Computed values

According to LDA, orthorhombic Fe2NiB (space group Pnma, #62) has a total magnetic moment per atom of 1.06 Bohr magnetons per atom.

According to TM, Zr8Co6PdPt (space group P2/m) has a total magnetic moment per atom of 0.40 Bohr magnetons per atom.

According to HSE, monoclinic Hf2TiMoO8 (space group C2/m, #12) has a total magnetic moment per atom of 0.17 Bohr magnetons per atom.

At the PBEsol+SOC level, tetragonal Co3NiCu2 (space group P4mm, #99) ((001) in-plane biaxial strain of +1%) shows a total magnetic moment per atom of 0.89 Bohr magnetons per atom.

According to BEEF-vdW, rhombohedral FePt3Ni3 (space group R3m, #160) has a total magnetic moment per atom of 0.80 Bohr magnetons per atom.

At the PBEsol+SOC level, tetragonal Mg2GdAg (space group I4/mmm, #139) shows a total magnetic moment per atom of 0.00 Bohr magnetons per atom.

At the r2SCAN+SOC level, tetragonal FeIr2Zn (space group P4/mmm, #123) ((001) in-plane biaxial strain of +2%) shows a total magnetic moment per atom of 0.00 Bohr magnetons per atom.

At the GGA-PBEsol level, cubic WNi7 (space group Fm-3m, #225) (remark: doubtful) shows a total magnetic moment per atom of 0.10 Bohr magnetons per atom.

According to LDA, monoclinic Cr2ZrS4 (space group C2/m, #12) (in the ferromagnetic phase) has a total magnetic moment per atom of 0.94 Bohr magnetons per atom.

According to PBEsol+SOC, Pd9Ni2Au (space group P4/mmm) has a total magnetic moment per atom of 0.28 Bohr magnetons per atom.

According to optB86b-vdW, tetragonal MnIr2Al3 (space group P4/mmm, #123) has a total magnetic moment per atom of 0.26 Bohr magnetons per atom.

At the r²SCAN level, hexagonal MnNiSn (space group P63/mmc, #194) (lattice parameters set to MnNiGe values) shows a total magnetic moment per atom of 1.18 Bohr magnetons per atom.

At the HISS level, trigonal Ta2W3Co4 (space group P-3m1, #164) shows a total magnetic moment per atom of 0.93 Bohr magnetons per atom.

At the MVS level, cubic Ni5O8 (space group F-43m, #216) shows a total magnetic moment per atom of 0.00 Bohr magnetons per atom.

According to HSE, Sn2VMo2Se10 (space group P-3m1) has a total magnetic moment per atom of 0.08 Bohr magnetons per atom.

At the AM05 level, tetragonal Ti2Co3Ni2Al3 (space group P4mm, #99) shows a total magnetic moment per atom of 0.00 Bohr magnetons per atom.

According to r2SCAN+D3(BJ), trigonal HfMoVS6 (space group P312, #149) has a total magnetic moment per atom of 0.33 Bohr magnetons per atom.

According to r²SCAN, orthorhombic Pb3ZrTiRuO9 (space group Amm2, #38) ((100) in-plane biaxial strain of +2.4%) has a total magnetic moment per atom of 0.13 Bohr magnetons per atom.

At the HSE level, NiGaF6 (space group R-3) (spins ferromagnetic) shows a total magnetic moment per atom of 0.12 Bohr magnetons per atom.

According to GGA-PBEsol, TbMnSb2 (space group P4/nmm) has a total magnetic moment per atom of 1.44 Bohr magnetons per atom.

At the LDA level, gamma′-Co4N (at 4 gigapascals) shows a total magnetic moment per atom of 1.20 Bohr magnetons per atom.

At the r²SCAN level, orthorhombic HfMnCoPt (space group Pmmm, #47) shows a total magnetic moment per atom of 1.00 Bohr magnetons per atom.

At the GGA-PBEsol level, Fe3Co3Pt2Ni2 (space group P4mm) shows a total magnetic moment per atom of 1.55 Bohr magnetons per atom.

According to HSEsol, hexagonal TiFe6Ge4Si2 (space group P6/mmm, #191) (+3% axial strain in the [1-100] direction) has a total magnetic moment per atom of 0.01 Bohr magnetons per atom.

At the r2SCAN-L level, V9O17 (space group P-1) shows a total magnetic moment per atom of 0.42 Bohr magnetons per atom.

At the r²SCAN level, Zr2VNi4Si4 (space group Imm2) shows a total magnetic moment per atom of 0.10 Bohr magnetons per atom.

According to BLYP, orthorhombic TiNbCo3Al3 (space group Pmm2, #25) has a total magnetic moment per atom of 0.24 Bohr magnetons per atom.

According to HSE, orthorhombic K2VCl3F (space group Immm, #71) (AFM stacking of FM (001) layers) has a total magnetic moment per atom of 0.00 Bohr magnetons per atom.

At the r²SCAN level, tetragonal NaMnAsO4 (space group I-4, #82) (ferromagnetic alignment) shows a total magnetic moment per atom of 0.71 Bohr magnetons per atom.

At the rMS-RPBEl level, tetragonal DyPtSb (space group I-4m2, #119) (+1% axial strain in the [001] direction) shows a total magnetic moment per atom of 0.00 Bohr magnetons per atom.

At the N12 level, PbSb2O6-type MnSb2O6 shows a total magnetic moment per atom of 0.56 Bohr magnetons per atom. In experiments on MnSb2O6 (P-31m), the saturation moment per atom is 0.5444 μB (powder, in a saturating field, 2.4 K, pulsed-field magnetisation up to 25 T).

At the optPBE-vdW level, monoclinic KRuO3 (space group P21/c, #14) ((001) biaxial strain, ε_∥ = +1%, ε_⊥ = 0) shows a total magnetic moment per atom of 0.20 Bohr magnetons per atom.